DFT results

formula  space group  system  functional  remark  ω_max(Γ) [cm⁻¹]  experiment
tetragonal LiGaO₂  P4/mmm  -  LDA  without LO-TO splitting  693  -
rhombohedral TiTaCSi  R3m  -  PET-OMat-S (machine-learned potential)  without LO-TO splitting  648  -
rhombohedral PtNi₃Al₄  R3  -  MACE-MPA-0 (machine-learned potential)  without LO-TO splitting  355  -
trigonal ordered CdS₀.₅Se₀.₅  P3m1  external pressure of 0.5 GPa  Stillinger-Weber (force field)  without LO-TO splitting  366  -
triclinic ordered Se₁.₅S₅.₅As  P1̄  -  PET-OMat-S+D3(BJ) (machine-learned potential)  without LO-TO splitting  414  -
wurtzite GaN  P63mc  -  PBEsol  without LO-TO splitting  677  highest zone-centre phonon 692 cm⁻¹ (300 K, inelastic x-ray scattering)
PbZnSiSe4  I-4  -  PET-MAD-S 1.6+D3(BJ) (machine-learned potential)  without LO-TO splitting  414  -
cuprite Cu₂O  -  +1.5% uniaxial deformation along [001]  PBE+D3(BJ)  without LO-TO splitting  649  unstrained Cu2O (Pn-3m): highest zone-centre phonon 79 meV, or 637 cm⁻¹ (Γ4- (Γ15-) mode)
triclinic Mg₃CdGe₂Si₂N₈  P1  -  PET-OMat-S (machine-learned potential)  without LO-TO splitting  874  -
MgZn6O7  Imm2  -  rigid-ion Morse (force field)  without LO-TO splitting  679  -
Ti2NbTaSi8  Pmm2  -  PET-OMat-S (machine-learned potential)  without LO-TO splitting  441  -
orthorhombic Si₃GeSn₂  F222  -  MACE-MPA-0 (machine-learned potential)  without LO-TO splitting  294  -